* hexagonal Sn5GaMn6Zr (P-6m2): r2SCAN solar-weighted absorptance of a planar surface 42 %, luminous transmittance in daylight (200 nm film) 0.00 %, quasi-static Q_LSPR (−ε_1/ε_2) at 555 nm 0.03, R at 555 nm 54 %
* hexagonal sodium zinc arsenate (NaZnAsO4) (P6_3): r²SCANh static relative permittivity 7.4
* tetragonal HfBaN2 (P4/nmm): PBEsol, with HSE06's band energies relative contribution of acoustic phonons to the resistivity for conduction electrons, to the nearest 5 per cent 5 %, electron momentum scattering time 14 fs, electron mobility μ_e along the most favorable axis, from full electron–phonon matrix elements 120 cm2/V·s, abs(S) at n_e = 10¹⁸ cm⁻³ (same model) 420 μV K⁻¹, electron density-of-states effective mass (HSE06) 0.93 m0, in-plane (basal) mobility of electrons in a uniaxial crystal 120 cm2/V·s
* chalcopyrite copper gallium telluride: r2SCAN κ_L along a at 300 K (BTE, r2SCAN) 11.86 W/m-K, lattice thermal cond. κ_latt ∥ b (T = 300 K, r2SCAN, Boltzmann eq.) 11.86 W/m-K, c-axis κ_lat at 300 K from first-principles Boltzmann transport (r²SCAN) 11.82 W/m-K, thermal-conductivity-weighted median phonon mean free path at 300 K from r2SCAN BTE calculations 175.7 nm, mean κ_lat at 300 K with no phonon–isotope scattering (r2SCAN phonon BTE) 12.09 W/m-K, proportion of heat-carrying phonon scattering due to four-phonon interactions in an r2SCAN BTE calculation at 300 K 14.9 %; vs lab value: thermal conductivity 0.064 W/(cm K) (chalcopyrite), thermal conductivity 5.5 W/(m K) (polycrystal, 97% dense, 300 K, absolute steady-state method)
* rhombohedral MgSr3Si8 (R32): r2SCAN bulk elastic modulus 64 GPa
* WF6 (Pnma), (201) surface: r²SCAN+rVV10 surface energy σ 0.14 J/m^2
* hexagonal LaK3Te2O9 (P6_3/mmc): r²SCAN with the gap of HSE06, with independent particles Im(ñ) of the film at 365 nm 0.00, 365 nm refractive index (RI) of the film 1.82
* D023-Ga3Zr (I4/mmm): r2SCAN ΔE_f -0.52 eV/atom
* monoclinic LaSr2SbO6 (P2_1/c): HSE06 calculated smallest direct gap 5.79 eV, density 5.89 g cm⁻³, formation energy with respect to competing phases -6 meV atom⁻¹; vs lab value: LaSr2SbO6 (cubic, Fm-3m): density 5.91 g/cm³
* orthorhombic Ga2Cu3Ba (Cmcm): r2SCAN density 7.04 g cm⁻³, formation energy with respect to competing phases 41 meV atom⁻¹, E_coh 3.48 eV/atom, density of states at the Fermi level 0.44 per eV per atom
* orthorhombic GaZn2AgS4 (Pmn2_1): r2SCAN density 4.41 g cm⁻³, formation energy with respect to competing phases 8 meV atom⁻¹, E_coh 3.36 eV/atom
* hexagonal InZn2Ca6 (P-62m): r²SCAN+rVV10, for the best-conducting or the mean polarisation (remark: above a zero of ε1 at 3.06 eV that is too damped to count) energy ħω_pl of the lowest plasma resonance (highest-conductivity or mean polarisation) 10.42 eV
* monoclinic VTi2O5 (P2_1/m): r²SCAN+U (remark: the magnetic order is undecided) total magnetic moment per atom 0.00 μB/atom
* trigonal Zn2YBaGe2 (P-3m1): r2SCAN total magnetic moment per atom 0.00 μB/atom
* monoclinic Zr2P2O12Se (Pc): HSE06 calculated smallest direct gap 5.49 eV
* monoclinic rubidium tungstate (Rb2WO4) (C2/m): r2SCAN modulus of rigidity 10 GPa, elastic modulus 27 GPa
* full-Heusler MnRh2Ge: r2SCAN mean atomic volume 13.8 Å³/atom
* orthorhombic NbRbSe3 (Cmc2_1): r²SCAN+rVV10 ΔE_f -1.12 eV/atom
* trigonal AlCo3Fe2 (P-3m1): r2SCAN maximum local magnetic moment 3.00 Bohr magnetons, saturation magnetic polarisation J_s 1.70 T, absolute value of the spin polarization at E_F 100 %, energy advantage of parallel spin alignment over the best alternative arrangement 141 meV per magnetic atom
* orthorhombic Sb4S3 (Pnma): r2SCAN density 4.12 g cm⁻³, formation energy with respect to competing phases 50 meV atom⁻¹, E_coh 2.89 eV/atom
* rhombohedral Sn3Bi2Te6 (R-3m): r²SCAN+rVV10 heaviest directional mass among electrons and holes 1.24 m0
* monoclinic NbBaCsS4 (P2_1/m): r2SCAN ΔE_f -1.71 eV/atom
* tetragonal Tl4LaBa3 (P4/mmm): r2SCAN total magnetic moment per atom 0.00 μB/atom
* monoclinic Ba2GeAs2 (P2_1/c): r2SCAN mean atomic volume 31.8 Å³/atom